{"compound": "Co3Ni8", "space_group": "C2/m", "method": "SOGGA", "net magnetization [μB per atom]": 0.9}
{"compound": "Co3Ni2AgIn2", "space_group": "R3m", "system": "in the unit cell of Pd3Ni2AgIn2", "method": "DFT-r2SCAN", "net magnetization [μB per atom]": 0.8}
{"compound": "CrPtF6", "space_group": "P-31c", "method": "DFT-HSE06", "net magnetization [μB per atom]": 0.2}
{"compound": "Hf2Mn4Al3", "space_group": "P-3m1", "method": "DFT (LDA)", "net magnetization [μB per atom]": 0.3}
{"compound": "Ca2RuPtO6", "space_group": "C2/m", "method": "WC", "net magnetization [μB per atom]": 0.2}
{"compound": "Fe2Pt3Pd2", "space_group": "C2/m", "system": "in the unit cell of Fe2Pt3Ni2", "method": "DFT-HSE06", "net magnetization [μB per atom]": 1.2}
{"compound": "Heusler FeCo2Ga", "system": "under 6 GPa", "method": "DFT-r2SCAN", "net magnetization [μB per atom]": 1.3, "experiment": "FeCo2Ga (Fm-3m) at ambient pressure: net moment = 1.26 μB/atom"}
{"compound": "UGe2", "space_group": "Cmmm", "system": "(100) in-plane biaxial strain of +1.5%", "method": "DFT-PBEsol", "net magnetization [μB per atom]": 0.6, "experiment": "unstrained UGe2 (Cmmm): net moment = 0.467 μB/atom (roughly, by magnetisation measurements)"}